{"compound": "CdI2-type ferrous iodide", "method": "LDA", "net magnetic moment μ [Bohr magnetons per atom]": 1.33}
{"compound": "BaSr2Pt3Sb3", "space_group": "R32", "method": "r²SCAN", "DOS within ~0.4 eV of E_F [states/eV per atom]": 0.489, "maximum zone-centre vibrational frequency of the computational cell [1/cm]": 194.5, "ΔH_mix relative to BaPtSb (P-6m2) and SrPtSb (P-6m2) [meV per atom]": 12.59}
{"compound": "α-SnS", "space_group": "Pnma", "system": "(110) surface, 9.5 Å film", "experiment": "SnS (Pnma): ionisation energy 4.71 eV (single crystal, 300 K, XPS)", "method": "LDA", "ionisation energy [eV]": 5.42}
{"compound": "(110) carbon surface", "space_group": "Fd-3m", "system": "5.0 Å slab, dangling bonds saturated with H", "experiment": "bulk C (Fd-3m): smallest direct gap 7.3 eV (ultraviolet reflectance with Kramers-Kronig analysis)", "method": "revPBE+D3(BJ)", "calculated E_g^dir [eV]": 2.305}
{"compound": "Ga2AlP3", "space_group": "P3m1", "system": "neutral Al vacancy defect, 24-atom supercell", "method": "PBEsol", "remark": "doubtful", "total magnetic moment per cell [Bohr magnetons]": 0.000, "maximum local spin moment [Bohr magnetons]": 0.000}
{"compound": "(0001) boron subphosphide surface", "space_group": "R-3m", "system": "d_slab = 7.9 Å", "method": "HSE06", "calculated E_g^dir [eV]": 2.160}
{"compound": "ScGaAl2S6", "space_group": "R3", "system": "substitutional Pb on the Al site (site 2 of 2), site fraction 1/6", "method": "PET-MAD-S 1.6 (machine-learned potential)", "ΔE_sub [eV]": 2.43}
{"compound": "InGaSSe", "space_group": "R3m", "system": "isolated sheet, N = 2 layers", "method": "HSE06", "calculated E_g^dir [eV]": 2.059}
{"compound": "MoNiSi", "space_group": "F-43m", "method": "PBEsol", "unit-cell parameter a [Å]": 5.538}
{"compound": "K4Ag2NbVS8", "space_group": "F222", "method": "MS2", "hole conductivity effective mass (directional harmonic mean) [m_0]": 1.522}
{"compound": "TiNiSi2", "space_group": "P4/mmm", "system": "neutral Si vacancy defect (site 2 of 2), 32 atoms per supercell, pure elements as reference", "method": "SevenNet-0 (machine-learned potential)", "remark": "doubtful: it relaxed to a cell whose proportions differ from the given one's by over 8%", "formation energy [eV]": -3.50}
{"compound": "BiTaS4", "space_group": "Cm", "method": "PBE+D3(BJ)", "remark": "doubtful", "DOS within ~0.2 eV of E_F [states/eV per atom]": 0.268}